DFT results

| Formula | Symmetry | System | measured | Method | Remark | Result |
|---|---|---|---|---|---|---|
| BiTaO4 | I41/amd | - | BiTaO4 (Pnna): volume = 13.72 Å³/atom (diffraction) | SevenNet-0 (machine-learned potential) | - | atomic volume 16.1 A^3/atom |
| monoclinic BaS3Se | P21/m, No. 11 | (001) facet, 20.4 Å film | - | RPBE | doubtful: it includes the strain energy of another functional's geometry | γ_surf 0.00 J/m^2 |
| rhombohedral GaO3V | R-3, No. 148 | - | - | GGA-PBEsol | - | magnetic moment per atom 0.40 μB/atom |
| In3Ni2 | - | (0001) film, about 11 Å thick | - | GGA-PBEsol | - | work function 4.17 eV |
| rutile SnO2 | P42/mnm | (100) surface, 9.7 Å film | - | r²SCAN | - | γ_surf 1.46 J/m^2 |
| CoAl | C2/m | - | - | r²SCAN | - | average DOS within approximately ±0.4 eV of the Fermi level 0.588 states/eV per atom; spin polarisation in the vicinity of the Fermi level -30.56 %; highest spin moment of any atom 0.919 Bohr magnetons |
| 2H-lanthanum(II) bromide | - | sheet, 1 layer | - | DFT-LDA | - | work function 4.56 eV |
| orthorhombic Al3Cu2Ir | Cmmm, No. 65 | (100) facet, 8.4 Å film | - | GGA-PBE | - | computed bandgap 0.00 eV |
| tetragonal Co2Fe3Pd | P4/mmm, No. 123 | - | - | LDA (VWN) | - | magnetic moment per atom 2.00 μB/atom |
| tetragonal ordered Hf0.5Ti0.5O2 | I-4m2, No. 119 | (100) facet, 5.8 Å film | - | GGA-PBEsol | - | γ_surf 0.87 J/m^2 |
| tetragonal AlInN5Sc3 | I4mm, No. 107 | (110) facet, 4.4 Å film | - | DFT-LDA | - | E_vac − E_CBM 3.45 eV |
| rhombohedral AgCuMg2Sb2 | R3m, No. 160 | neutral Ag vacancy (V_Ag), 24-atom cell | - | GGA-PBE | - | average displacement of first-nearest-neighbor atoms away from the defect site -0.192 Å; largest displacement of a host atom 0.349 Å |
| trigonal MoP3TaW | P3m1, No. 156 | neutral W vacancy (V_W), 24-atom cell | - | GGA-PBEsol | - | average DOS within approximately ±0.4 eV of the Fermi level 0.394 states/eV per atom |
| zinc-blende ZnSe | F-43m | - | - | GGA-PBEsol | - | highest Γ-point phonon frequency of the simulation cell 215.4 cm⁻¹ |
| ilmenite-type LiTaO3 | R-3 | - | LiTaO3 (hexagonal, R3c): formation enthalpy = -1419.2 kJ/mol (298 K) | GGA-PBEsol | doubtful: it includes the strain energy of another functional's geometry | formation energy -2.74 eV atom⁻¹ |
| Na3SbSe3 | P213 | neutral Se-on-Sb antisite, 28-atom cell | - | DFT-LDA | - | total spin magnetic moment of the cell 0.987 Bohr magnetons; highest spin moment of any atom 0.253 Bohr magnetons |
| tetragonal FeMn | P4/mmm, No. 123 | (110) facet, 8.6 Å film | - | GGA-PBEsol | doubtful | average DOS within approximately ±0.2 eV of the Fermi level 1.815 states/eV per atom |
| FeCo3 | C2/c | - | - | AM05 | - | average DOS within approximately ±0.2 eV of the Fermi level 1.043 states/eV per atom; spin polarisation in the vicinity of the Fermi level -49.45 %; highest spin moment of any atom 2.405 Bohr magnetons |
| tetragonal diiron silicide (Fe2Si) | I4/mmm, No. 139 | (001) facet, 8.8 Å film | - | DFT-LDA | - | average DOS within approximately ±0.2 eV of the Fermi level 1.072 states/eV per atom; spin polarisation in the vicinity of the Fermi level -40.09 %; highest spin moment of any atom 2.258 Bohr magnetons |
| Al2PAs | P-4m2 | Ti substituting for Al (next to 4 P), 1 in 16 | - | PW91 | - | total spin magnetic moment of the cell 1 Bohr magnetons; highest spin moment of any atom 0.660 Bohr magnetons |
| chalcopyrite cadmium germanium diarsenide | I-42d, No. 122 | - | - | PET-MAD-S 1.6 (machine-learned potential) | - | atomic volume 25.3 A^3/atom |
| monoclinic BiSbSeTe2 | P2/m, No. 10 | sheet, 3 layers | - | r2SCAN+D3(BJ) | - | IP 5.02 eV |
| orthorhombic CoFe | Cmme, No. 67 | (010) facet, 8.1 Å film | - | revPBE | - | work function 4.51 eV |
| rock-salt PbSe | Fm-3m | (001) surface, 6.2 Å film | PbSe (Fm-3m): electron affinity = 4.2 eV | HSE | - | E_vac − E_CBM 2.90 eV |